{"compound": "LiFeVO4", "space_group": "P4322", "method": "r2SCAN+U", "volume [Å3/atom]": 10.1}
{"compound": "Ta2Ni10BiSe3", "space_group": "Amm2", "method": "r2SCAN+rVV10", "volume [Å3/atom]": 15.1}
{"compound": "Ni2Sb", "space_group": "R-3m", "method": "r²SCAN", "volume [Å3/atom]": 14.7}
{"compound": "Ca2MgIr2", "space_group": "P4/mbm", "method": "r²SCAN", "volume [Å3/atom]": 21.4}
{"compound": "Cu15RhB16S32", "space_group": "P-4", "method": "r2SCANh", "volume [Å3/atom]": 14.1}
{"compound": "RhPt2Sn4", "space_group": "R-3m", "method": "r²SCAN", "volume [Å3/atom]": 20.9}
{"compound": "LaInPo", "space_group": "P4/nmm", "method": "GGA-PBEsol", "volume [Å3/atom]": 31.6}
{"compound": "ZnGa3ON3", "space_group": "P1", "method": "r²SCAN", "volume [Å3/atom]": 11.5}
{"compound": "Pd5Se2", "space_group": "C2/c", "method": "r²SCAN", "volume [Å3/atom]": 16.4}
{"compound": "Th3PaC4", "space_group": "Cm", "method": "r²SCAN", "volume [Å3/atom]": 19.6}
{"compound": "KMnO4", "space_group": "Pnma", "method": "r2SCAN+U", "volume [Å3/atom]": 15.6, "experiment": "volume 16.20 Å³/atom (diffraction)"}
{"compound": "Sc2Zr7N10", "space_group": "C2/m", "method": "r²SCAN", "volume [Å3/atom]": 12.4}
{"compound": "Ni3AuN", "space_group": "P63/mmc", "method": "r²SCAN", "volume [Å3/atom]": 11.1}
{"compound": "KPd4As2", "space_group": "R-3m", "method": "r²SCAN", "volume [Å3/atom]": 20.0}
{"compound": "Ca5Cd4O8(OH)F", "space_group": "P-3m1", "method": "HSE06+D3", "volume [Å3/atom]": 12.6}
{"compound": "Nd2Cu2O5", "space_group": "Pbam", "method": "r²SCAN", "volume [Å3/atom]": 11.9}